brucite (Mg(OH)2): theory against experiment

Density: calculated: rev-vdW-DF2 2.38 g/cm³; r2SCAN+D3 2.48 g/cm³; vdW-DF3-opt2 2.41 g/cm³; r2SCAN+D3(BJ) 2.515 g/cm³; HSE06+D3 2.51 g/cm³; r2SCAN+rVV10 2.47 g/cm³; PBE+D3(BJ) 2.454 g/cm³; vdW-DF-cx 2.41 g/cm³; DFT (r2SCAN) 2.42 g/cm³; rVV10 2.37 g/cm³ | experiment: 2.4 g/cm³ (brucite); 2.36 g/cm³ (hexagonal, 298 K); 2.39 g/cm³ (brucite)
Bulk modulus: calculated: BEEF-vdW, Reuss's bound, as under hydrostatic pressure 18.7 GPa; DFT-PBE 38.9 GPa; r2SCANh 54.8 GPa; LAK 57.8 GPa; DFT (r2SCAN) 54 GPa; PBE+D3(BJ) 56.67 GPa; optB88-vdW 52.3 GPa; BLYP, Reuss's bound, as under hydrostatic pressure 15.1 GPa; revTPSS 47.5 GPa; r2SCAN+D3 61.5 GPa; BEEF-vdW 31.1 GPa; DFT-PBEsol 55.7 GPa; DFT (LDA) 72.5 GPa; PBE0 44.6 GPa | experiment: 40 GPa (brucite, 298 K); 39.6 GPa (brucite (CdI2-type, trigonal), 300 K, synchrotron powder X-ray diffraction under pressure); 41.5 GPa (brucite, 298 K); 42 GPa (brucite)
Volume: calculated: DFT-PBE 8.52 Å³/atom; r2SCAN0 7.89 Å³/atom; rev-vdW-DF2 8.12 Å³/atom; vdW-DF2 8.77 Å³/atom; AM05 8.12 Å³/atom; MACE-MPA-0 (a learned potential that was trained on PBE), at its own relaxed structure and not DFT's 8.45 Å³/atom; DFT (r2SCAN) 8.01 Å³/atom; DFT-PBEsol 7.87 Å³/atom; hybrid DFT (HSE06) 8.25 Å³/atom; DFT (LDA) 7.39 Å³/atom; PBE0 8.21 Å³/atom; r2SCANh 7.96 Å³/atom; MACE-MPA-0+D3(BJ) (machine-learned potential) 7.993 Å³/atom; SevenNet-0+D3(BJ) (machine-learned potential) 8.148 Å³/atom | experiment: 8.20 Å³/atom (diffraction); 8.15 Å³/atom (diffraction)